crystal & symmetry & experiment & method & volume [Å³/atom] \\
\hline
CaIn2O4 & Fd-3m & - & DFT-r2SCAN & 14.3 \\
Ag$_{2}$CdSiSe$_{3}$S & Pmn2$_{1}$, #31 & - & DFT-r2SCAN & 24.8 \\
Mg$_{3}$GeN$_{3}$ & R$\bar{3}$, #148 & - & DFT-r2SCAN & 13.3 \\
γ-Bi$_{2}$WO$_{6}$ & - & volume = 13.53 Å³/atom (296 K, diffraction) & DFT-PBEsol & 13.6 \\